Simulation summary

alpha-Ti3C2Si, at 6 GPa; DFT-HSE06; calculated band gap: 0.00 eV; vs observed: Ti3C2Si (P63/mmc) at ambient pressure: band gap 0 eV (a metal, no gap)
Bi2Ta2O7 (Fd-3m); mBEEF; calculated band gap: 0.00 eV
LuBiC3N6 (R3), +2% biaxial strain in the (0001) plane; optB88-vdW; calculated band gap: 2.86 eV
Ca4NiS6 (R-3c); SCAN+rVV10; calculated band gap: 0.53 eV
InGa2Al3N6 (Amm2); DFT-HSE06; calculated band gap: 2.80 eV
AgNiI4 (C2), +1.5% shear strain between [010] and [100]; DFT-HSE06; calculated band gap: 0.82 eV
Bi2Te3 (C2/m); HSE06+D3(BJ); calculated band gap: 1.03 eV; vs observed: Bi2Te3 (trigonal, R-3m): band gap 0.13 eV
Sr2Te3 (P-1), on the lattice of Sr2Se3; MGGAC; calculated band gap: 0.86 eV
CaCoOS (Cmc21); DFT-PBEsol (remark: doubtful: the gap is so narrow that the bands may be crossed or inverted); calculated band gap: 0.03 eV
Y2Pd3ZnSi4 (P-4m2), -1% biaxial strain in the (001) plane; r2SCAN+D3(BJ); calculated band gap: 0.00 eV
GeP (Cmc2_1); HSE06+D3(BJ); calculated band gap: 1.38 eV; vs observed: GeP (C2/m): band gap 0.9 eV
MgSr2PdO5 (Immm); DFT-PBEsol; calculated band gap: 0.00 eV
BaTaNO2 (P4/mmm); HSE06@PBE; calculated band gap: 1.67 eV; vs observed: BaTaNO2 (alloy, Pm-3m): band gap 1.89 eV (diffuse reflectance)
C6H6BrNO (P2_1); HSE06+D3(BJ); calculated band gap: 4.86 eV
Cd3GeS3Te (Amm2), -4.5% biaxial strain in the (001) plane, other dimensions held; DFT-HSE06; calculated band gap: 1.56 eV
C34H42N6NiS4 (P-1); DD-r2SCANH; calculated band gap: 2.32 eV
KAlTe2 (Immm); DFT-PBEsol; calculated band gap: 1.12 eV
CoNi3Cu2 (P3m1), +1.2% uniaxial strain along [11-20]; DFT-PBEsol; calculated band gap: 0.00 eV
CdAs2 (I4_122), +1.6% biaxial strain in the (100) plane; DFT (LDA); calculated band gap: 0.00 eV; vs observed: unstrained CdAs2 (I4122): band gap 1.0 eV (298 K)
C8H7PO2 (P21); PBE0+SOC; calculated band gap: 4.25 eV
Mn5Co (P-62m), +1.5% shear strain between [0001] and [11-20]; DFT-PBEsol; calculated band gap: 0.00 eV
Rb2KAg3Sb2 (R-3m); vdW-DF3-opt1; calculated band gap: 1.30 eV
InAlSe3 (Cmc2_1), +3% biaxial strain in the (010) plane; r2SCAN+rVV10; calculated band gap: 1.29 eV
Mg5Zr4 (I4/mmm); TASK; calculated band gap: 0.00 eV